Calculated properties

GFN1-xTB (tight binding) predicts that 4H-SiC ((0001)-plane biaxial strain: -1%) has a mean atomic volume of 11.1 Å³ per atom. In the lab, unstrained SiC (51-layer polytype, R3m) shows a volume of 10.34 Å³/atom (diffraction).
rev-vdW-DF2 gives ZnFeSe2 (No. 115) (under uniaxial strain of +1% in the [001] direction) a mean atomic volume of 21.3 Å³ per atom.
PET-MAD-S 1.6 (machine-learned potential) gives Ta2O5 (No. 65) a mean atomic volume of 13.8 Å³ per atom. In the lab, Ta2O5 (Pmmm) shows a volume of 12.73 Å³/atom (diffraction).
PBEsol gives CdHgSTe (P3m1) (-0.8% biaxial strain in the (0001) plane) a mean atomic volume of 29.4 Å³ per atom.